Crystal; Symmetry; System; Method; Volume [Å³/atom]; observed
Si-II; -; -; PW91; 15.5; Si (Fd-3m): volume 20.02 Å³/atom (diffraction)
rock-salt ZrN; Fm-3m; -; r2SCAN meta-GGA; 12.1; volume 11.99 Å³/atom (diffraction)
AlB2-type B2Ta; P6/mmm; -2% biaxial strain in the (11-20) plane; DFT (PBE); 8.9; unstrained B2Ta (P6/mmm): volume 8.81 Å³/atom (diffraction)
CaC2-type C2Lu; -; -; DFT (PBEsol); 12.3; -
antifluorite Li2Se; -; -; DFT (PBEsol); 17.5; volume 18.05 Å³/atom (diffraction)
α-Sn; Fd-3m; -; DFT (PBE); 36.8; volume 34.19 Å³/atom (diffraction)
GeSi; P-3m1; +2.4% uniaxial strain along [0001]; MACE-MPA-0 (machine-learned potential); 22.3; -
B2Co2La; I4/mmm; -; optB88-vdW; 13.2; -